Zr$_3$N$_4$ [#166], +1.6% biaxial strain in the (0001) plane; DFT (r2SCAN); atomic volume 13 Å³/atom [expt.: unstrained Zr3N4 (I-43d): volume = 10.94 Å³/atom (diffraction)]
BSe [P-3m1], on the lattice of BS; GW (G₀W₀@HSE06); theoretical band gap 3.0 eV
YRhSe [#216]; DFT (PBEsol) (remark: without LO-TO splitting); maximum zone-center phonon frequency (no LO-TO splitting) 194 1/cm
Cu2CdGeSeSTe2 [Cm]; DFT (PBEsol); average DOS within approximately ±0.4 eV of the Fermi level 0.137 states/eV per atom; maximum phonon frequency at Γ (simulation cell) 308.6 1/cm; mixing energy relative to Cu$_2$CdGeSe$_2$Te$_2$ and Cu$_2$CdGeS$_2$Te$_2$ in the Fmm2 structure -2.006 meV per atom